First-principles data

Q: What does OFR2 give for TaW2N3 in P3m1?
A: The density of states within about 0.4 eV of the Fermi level is 0.620 states/eV per atom.

Task: estimate the r2SCAN result for the point defect Mo_W in W2Ta3 in I4/mmm, #139 (1 of 10 replaced).
Answer: density of states within about 0.4 eV of the Fermi level 0.891 states/eV per atom

Q: What does r2SCAN+SOC give for the neutral point defect Ta_Ir (next to 12 Ir) in Ir7Ta in Fm-3m, #225 (32-site supercell)?
A: The density of states within about 0.4 eV of the Fermi level is 0.709 states/eV per atom.

Task: estimate the LDA result for the point defect Hg_Al (next to 9 Al and 3 Cu) in Al3Cu2Ag3 in R3m, #160 (1 of 12 replaced).
Answer: density of states within about 0.4 eV of the Fermi level 0.276 states/eV per atom

Task: estimate the BLYP result for Bi2Hf in P4/nmm, #129 (remark: doubtful).
Answer: density of states within about 0.4 eV of the Fermi level 0.371 states/eV per atom

Task: estimate the PBEsol result for W7Ta in P-4m2, #115.
Answer: density of states within about 0.4 eV of the Fermi level 0.498 states/eV per atom and energy of mixing from Ta and W in the Pm-3n structure -25.25 meV/atom

Q: What does PBEsol give for the neutral point defect Ag_Zr in Ag2Pd5Zr in I4/mmm, #139 (32-site supercell)?
A: The density of states within about 0.4 eV of the Fermi level is 0.534 states/eV per atom.

Task: estimate the HSE06 result for the neutral point defect Vac_P (4-fold site) in CuIr4Y2P3 in P-4m2, #115 (40-site supercell).
Answer: density of states within about 0.4 eV of the Fermi level 0.245 states/eV per atom

Q: What does r2SCAN+rVV10 give for CuCo2Ru in I-4m2, #119?
A: The density of states within about 0.4 eV of the Fermi level is 0.575 states/eV per atom, the spin polarisation near the Fermi level is -31.37 % and the largest spin moment on one atom is 2.080 μB.

Task: estimate the r2SCAN+SOC result for a neutral Ba vacancy in BaPt2Zn2 in I4/mmm (25-atom cell).
Answer: density of states within about 0.4 eV of the Fermi level 0.362 states/eV per atom

When PVO4 (Cmcm) is measured, the ordered moment is 0.8 μB (for V, at 2 K, by neutron diffraction, on a powder).
Q: What does PBEsol give for CrVO4-type PVO4 in Cmcm, #63 (remark: not the ground state)?
A: The density of states within about 0.4 eV of the Fermi level is 0.454 states/eV per atom, the spin polarisation near the Fermi level is 99.97 % and the largest spin moment on one atom is 1.603 μB.

Task: estimate the HSE06 result for Ba3Sr2Pd in Immm.
Answer: density of states within about 0.4 eV of the Fermi level 0.858 states/eV per atom

Task: estimate the r2SCAN+D3(BJ)-ATM result for NbZrB2 in Amm2, #38.
Answer: density of states within about 0.4 eV of the Fermi level 0.377 states/eV per atom

Q: What does PBEsol give for the point defect Au_Pd in Pd2HfMg in P6_3/mmc, #194 (1 of 16 replaced)?
A: The density of states within about 0.4 eV of the Fermi level is 0.592 states/eV per atom.

Task: estimate the vdW-DF3-opt1 result for infinite-layer CuSrO2.
Answer: density of states within about 0.4 eV of the Fermi level 0.200 states/eV per atom

Task: estimate the r2SCAN result for the point defect S_P in Ti8C3P2N3 in P-3m1, #164 (25% S doping).
Answer: density of states within about 0.4 eV of the Fermi level 0.307 states/eV per atom